Calculated properties

HSE06@PBE predicts that ordered In0.5Ga0.5AlO3 [R3, rhombohedral] (-3.6% biaxial strain in the (0001) plane) has a calculated smallest direct gap of 5.116 eV.
LAK gives CdZn2O3 [C2, monoclinic] a calculated smallest direct gap of 0.749 eV.
PBEsol predicts that SiC [P3m1, trigonal] (+3% uniaxial strain along [0001]) has a calculated smallest direct gap of 2.719 eV. As measured, unstrained SiC (cubic, F-43m) has a smallest direct gap of 6.0 eV (300 K).
GW (G0W0@PBE) predicts that ordered Mo0.5W0.5O3 [P4mm, tetragonal] (-1.2% uniaxial strain along [110]) (remark: doubtful: the cells may differ in a second way, such as a distortion that only some of them made, so their differences needn't come from the stated change) has a calculated smallest direct gap of 1.036 eV.
HSE06@PBE gives CaPdF6 [R-3, rhombohedral] (-1% biaxial strain in the (0001) plane) a calculated smallest direct gap of 4.511 eV.
HSE06@PBE predicts that elpasolite Cs2NaYCl6 (at 1 GPa) has a calculated smallest direct gap of 6.672 eV.
PBE+D3(BJ) predicts that ordered Cd0.5Hg0.25Zn0.25S [P3m1, trigonal] (-1.6% biaxial strain in the (0001) plane) has a calculated smallest direct gap of 0.604 eV.
PBEsol predicts that ordered SrZr0.5Hf0.5O3 [Pmm2, orthorhombic] has a calculated smallest direct gap of 3.765 eV.
PBE0@PBE gives B2CS [R3m, rhombohedral] (+2.4% biaxial strain in the (11-20) plane) a calculated smallest direct gap of 4.467 eV.
HSE06@PBE gives NaBiS2 [I41/amd] (+2.4% uniaxial strain along [100]) a calculated smallest direct gap of 1.159 eV. Experimentally, NaBiS2 (alloy, Fm-3m) has a band gap of 1.4 eV (nanostructure, optical absorption).
HSE06@PBE gives BaHgF2Cl2 [R-3m, rhombohedral] a calculated smallest direct gap of 4.546 eV.
optB88-vdW gives YAlGa2N4 [R3m] (on the lattice of YScGa2N4) a calculated smallest direct gap of 1.415 eV.
GLLB-SC gives ordered Mg0.5Cd0.5S [R3m, rhombohedral] (+3% biaxial strain in the (10-10) plane) a calculated smallest direct gap of 3.321 eV.
vdW-DF-cx gives Hf3N4 [Fd-3m, cubic] a calculated smallest direct gap of 0.992 eV. In the lab, Hf3N4 (I-43d) shows a band gap of 2.05 eV (soft X-ray absorption and emission spectroscopy).
mBJ gives ordered Hg0.25Zn0.75Te [Amm2, orthorhombic] (-1% uniaxial strain along [010]) a calculated smallest direct gap of 1.457 eV.
GLLB-SC predicts that Cd4PTe2Br [Pmm2, orthorhombic] has a calculated smallest direct gap of 0.936 eV.
optB88-vdW gives Hf3SnO8 [P-43m, cubic] a calculated smallest direct gap of 3.878 eV.
HSE06@PBE predicts that hexagonal diamond Si [P63/mmc] (-1.2% uniaxial strain along [1-100]) has a calculated smallest direct gap of 1.685 eV. When unstrained Si (Fd-3m) is measured, the smallest direct gap is 3.4 eV (298 K, at Γ).
PBEsol predicts that LaYTaNbO8 [P2, monoclinic] has a calculated smallest direct gap of 3.740 eV.
LDA gives ordered Sn0.75Si0.25C [P-43m, cubic] (+0.8% biaxial strain in the (001) plane) a calculated smallest direct gap of 1.743 eV.
PBE0 gives ordered PbSe0.5Te0.5 [R-3m, rhombohedral] a calculated smallest direct gap of 1.433 eV. In experiments on PbSe0.5Te0.5 (alloy, Fm-3m), the band gap is 0.3 eV (300 K, optical gap).
HSE06@PBE gives LiInO2 [I4_1/amd, tetragonal] (+3.6% biaxial strain in the (001) plane, other dimensions held) a calculated smallest direct gap of 3.650 eV.
r2SCAN gives Sc2S2Se [I-4m2] a calculated smallest direct gap of 0.832 eV.
HSE06 gives cubic ZnS (+1.5% shear strain between [001] and [110]) a calculated smallest direct gap of 3.421 eV. In the lab, unstrained ZnS (β, F-43m) shows a band gap of 3.66 eV.